First-principles data

1. RbHgInF₆ (Pmmm): hybrid DFT (HSE06) calculated least direct gap 4.94 eV
2. fluorite-type strontium dichloride: hybrid DFT (HSE06) calculated least direct gap 6.82 eV [expt.: band gap 7.5 eV]
3. cubic calcium metagermanate perovskite (Pm-3m): hybrid DFT (HSE06) calculated least direct gap 3.93 eV
4. KAuTe2 (C2/m): hybrid DFT (HSE06) calculated least direct gap 0.81 eV
5. RbCa2InBr6 (P21/m): hybrid DFT (HSE06) calculated least direct gap 4.42 eV
6. O₂H₄I₃Cl (Pm): r2SCAN+D4 calculated least direct gap 2.29 eV
7. CoCrO(AsO₄) (C2/c): r2SCAN+U calculated least direct gap 2.54 eV
8. SrSi₂O₂N₂ (Cmc2₁): hybrid DFT (HSE06) calculated least direct gap 5.49 eV [expt.: SrSi2O2N2 (P1): band gap 5.88 eV]
9. Sr₂CoO₃F (I4mm): r2SCAN+rVV10 calculated least direct gap 0.73 eV
10. KAlMo2O8 (P-3m1): hybrid DFT (HSE06) calculated least direct gap 5.42 eV
11. KYGeS₄ (P2₁): hybrid DFT (HSE06) calculated least direct gap 3.56 eV [expt.: band gap 3.15 eV]
12. Cs₂TlTaS₄ (Cmc2₁): hybrid DFT (HSE06) calculated least direct gap 3.69 eV
13. iron(III) oxyhydroxide (FeO(OH)) (I2₁2₁2₁): r2SCAN+U calculated least direct gap 3.48 eV
14. Sr2LuPaO6 (P21/c): hybrid DFT (HSE06) calculated least direct gap 5.20 eV
15. BaBe₂P₂ (P-3m1): hybrid DFT (HSE06) calculated least direct gap 1.08 eV
16. inverse perovskite LiSrF₃: r2SCAN0 calculated least direct gap 10.85 eV, density 4.62 g/cm³, energy above competing phases 43 meV/atom
17. CsMnTaS₄ (I-4): DFT (r2SCAN) calculated least direct gap 1.95 eV
18. β-B2O3 (Cmc21): DFT (r2SCAN) calculated least direct gap 9.66 eV
19. RaTiO₃ (Amm2): r2SCANh calculated least direct gap 4.42 eV, density 7.71 g/cm³, energy above competing phases -15 meV/atom
20. calcium fluoride hydride (CaHF) (P4/nmm): hybrid DFT (HSE06) calculated least direct gap 3.81 eV
21. Rb₂AuRhBr₆ (Fm-3m): hybrid DFT (HSE06) calculated least direct gap 1.11 eV
22. KPdCrF6 (Pmmm): r2SCAN+U calculated least direct gap 1.50 eV
23. LuTaO4 (Pnc2): hybrid DFT (HSE06) calculated least direct gap 5.45 eV, density 9.28 g/cm³, energy above competing phases 37 meV/atom [expt.: LuTaO4 (phase not stated): density 9.75 g/cm³]
24. BaSeS₂ (P-42₁m): hybrid DFT (HSE06) calculated least direct gap 2.26 eV